When ScB₃N₄ (Imm2) is calculated with rVV10, the calculated bandgap is 0.00 eV.

When WMoN2 (Pmm2) (+4.5% shear strain between [010] and [100]) is calculated with AM05, the calculated bandgap is 0.00 eV.

When hexagonal yttrium orthoaluminate is calculated with DFT (PBE), the calculated bandgap is 3.57 eV.

When KLaSn2O6 (P4/mmm) (+3% biaxial strain in the (001) plane) is calculated with HSE06@PBE, the calculated bandgap is 2.66 eV.

When BST50 (Fm-3m) (+1.5% biaxial strain in the (001) plane) is calculated with DFT (PBEsol), the calculated bandgap is 1.71 eV. Experimentally, Ba0.5Sr0.5TiO3 (alloy, Pm-3m) has an optical gap of 3.96 eV (film).

When CrSr₂N₃ (P-1) (at 6 GPa) is calculated with DFT (PBEsol), the calculated bandgap is 0.56 eV.

When In4P2AsSb (P-4m2) (+0.75% biaxial strain in the (001) plane) is calculated with HSE06 hybrid DFT, the calculated bandgap is 0.42 eV.

We ran GFN1-xTB (tight binding) on GeSi₃ (P-4m2) (remark: doubtful: the gap is so narrow that the bands may be crossed or inverted) and found that its calculated bandgap is 0.14 eV.

We ran PBE+D3(BJ) on SrPbAsBr (Pmm2) (on the lattice of SrPbAsI) and found that its calculated bandgap is 0.23 eV.

We ran DFT-LDA on a two-dimensional structure of BiSb₃S₆ and found that its calculated bandgap is 1.45 eV.

We ran GW (G₀W₀@PBE) on SnO (Pmn21) (+1% biaxial strain in the (010) plane) and found that its calculated bandgap is 2.00 eV. In the lab, unstrained SnO (P4/nmm) shows a band gap of 0.7 eV (indirect, approximate).

When a two-dimensional structure of hafnium nitride iodide (-2% biaxial strain in its plane) is calculated with DFT (PBEsol), the calculated bandgap is 0.80 eV.

When Lu₂LiNaO₄ (I-4m2) is calculated with RPBE, the calculated bandgap is 4.20 eV.

When paraelectric LN (at 6 GPa) is calculated with DFT-LDA, the calculated bandgap is 2.58 eV. As measured, LiNbO3 (R3c) at ambient pressure has a band gap of 4.0 eV (approximate).

We ran HSE06@PBE on BaCl2 (P-62m) and found that its calculated bandgap is 5.85 eV.

We ran HSE06 hybrid DFT on a two-dimensional structure of platinum(IV) sulfide (on the lattice of PtSe2) and found that its calculated bandgap is 2.11 eV.

We ran GW (G₀W₀@PBE) on 1T-hafnium diselenide and found that its calculated bandgap is 0.95 eV. Measurements on HfSe2 (P-3m1) find a band gap of 1.13 eV (1T octahedral layered).

When ZrTi₂C₃ (I4/mmm) (on the lattice of Ti2VC3) is calculated with SCAN, the calculated bandgap is 0.00 eV.

We ran GW (G₀W₀@PBE) on rock-salt sodium iodide and found that its calculated bandgap is 5.69 eV. Experimentally, it has a band gap of 5.9 eV (at an uncertain temperature).

When V2O5 (P-1) is calculated with HSE06 hybrid DFT, the calculated bandgap is 3.31 eV. As measured, V2O5 (Pmmn) has a band gap of 2.23 eV.

We ran HSE06 hybrid DFT on In₄Se₃S (P-6m2) and found that its calculated bandgap is 1.29 eV.

When Zr₃HfSe₈ (R-3m) (+1.8% shear strain between [0001] and [1-100]) is calculated with DFT (PBEsol), the calculated bandgap is 0.00 eV.

When CuAu-ordered AlGaN₂ (P-4m2) (-1% biaxial strain in the (001) plane) is calculated with HSE06@PBE, the calculated bandgap is 4.01 eV.

We ran DFT-LDA on MgSO4 (Cmcm) and found that its calculated bandgap is 5.76 eV.

We ran DFT (PBEsol) on rock-salt tin(II) selenide (Fm-3m) (+1.2% biaxial strain in the (110) plane) and found that its calculated bandgap is 0.00 eV. In the lab, unstrained SnSe (orthorhombic alpha-SnSe, Pnma) shows a band gap of 0.96 eV (single crystal, 300 K).

We ran WC on Cu₂Ba₃As₄ (C2/m) and found that its calculated bandgap is 0.00 eV.

We ran DFT (PBE) on CdS (P63mc) and found that its calculated bandgap is 1.07 eV. Experimentally, CdS (β, zincblende, F-43m) has a band gap of 2.5 eV.

We ran DFT (PBE) on K2HgO2 (I4/mmm) and found that its calculated bandgap is 2.09 eV.

We ran r2SCAN meta-GGA on InScO₃ (R3c) and found that its calculated bandgap is 3.25 eV.

When Ti₂CaO₄ (Cmcm) is calculated with DFT (PBE), the calculated bandgap is 0.00 eV.

We ran SCAN on rhombohedral BFO (R3c) and found that its calculated bandgap is 1.77 eV.

We ran MS2 on Si₂GeSn (P-4m2) (-1% biaxial strain in the (001) plane) and found that its calculated bandgap is 0.64 eV.